{"formula": "Cu2SiS3", "sg": "Imm2, No. 44", "xc": "HISS", "remark": "doubtful", "hole mass (harmonic mean over directions) [m_e]": 1.024}
{"formula": "Ti3Ir2In3(10-10) slab", "sg": "P-62m, No. 189", "case": "19.0 Å film", "xc": "HSE06", "remark": "doubtful: it includes the strain energy of another functional's geometry", "surface energy [J/m2]": 1.99}
{"formula": "NiIn2GeO6", "sg": "R3, No. 146", "case": "Ni_Ge^{×} defect, 40-atom cell, from the pure elements", "xc": "r2SCAN+rVV10", "formation energy [eV]": 2.80}
{"formula": "NbPt5Pd2", "sg": "I4/mmm, No. 139", "case": "Mo_Nb defect, 1 in 5", "xc": "r2SCAN+D3(BJ)", "density of states within about 0.4 eV of the Fermi level [states/eV per atom]": 0.881}
{"formula": "Hf3Zr3CN5", "sg": "Pmm2, No. 25", "case": "V_Hf^{×} defect (site 2 of 3), 24-atom cell", "xc": "r²SCAN", "mean outward shift of the defect site's first shell of neighbours [Å]": 0.123, "largest shift of a host atom [Å]": 0.146}
{"formula": "Ti3Ir2Zn3", "sg": "P-62m, No. 189", "xc": "PBEsol", "density of states within about 0.4 eV of the Fermi level [states/eV per atom]": 0.627}
{"formula": "AgAuS", "sg": "P2_1/m, No. 11", "case": "As_S defect, 1 in 12", "xc": "r2SCAN+D4", "substitution energy [eV]": 1.20}
{"formula": "Sc3Cu2Zn3", "sg": "P-62m", "case": "Hg substituting for Zn, 1 in 9", "xc": "OFR2", "density of states within about 0.4 eV of the Fermi level [states/eV per atom]": 0.772}
{"formula": "Sb5Se5S2", "sg": "C2/m, No. 12", "xc": "PBEsol", "bulk modulus [GPa]": 36}
{"formula": "Ti3CN2", "sg": "Cmcm", "case": "(001) surface, 8.5 Å film", "xc": "r2SCAN+rVV10", "surface energy [J/m2]": 1.82}
{"formula": "CuBC4N4", "sg": "P-43m, No. 215", "case": "Zr_Cu defect, 1 in 4", "xc": "PBEsol", "calculated widest gap near the Fermi level [eV]": 1.730, "calculated gap between filled and empty levels [eV]": 0.000}
{"formula": "La5Ag3", "sg": "P4/mmm", "case": "(110) surface, 8.0 Å film", "xc": "r²SCAN", "surface energy [J/m2]": 0.76}
{"formula": "SrSnS2(010) slab", "sg": "Cm, No. 8", "case": "8.8 Å film", "xc": "HSE06", "ionization potential [eV]": 3.83}
{"formula": "Ta2V2CN3", "sg": "P3m1, No. 156", "xc": "PBEsol", "remark": "without LO-TO splitting", "highest zone-center phonon [cm-1]": 663}
{"formula": "La2Zn2In", "sg": "P4/mbm", "case": "(100) surface, 10.8 Å film", "xc": "AM05", "remark": "doubtful: it includes the strain energy of another functional's geometry", "surface energy [J/m2]": 1.18}
{"formula": "ErTiGe", "sg": "P4/nmm", "xc": "HSE06", "magnetic moment [μB/atom]": 1.16, "measured": "saturation moment per atom 2.767 μB (polycrystal, in a saturating field, 2 K, magnetisation isotherm up to 7 T)"}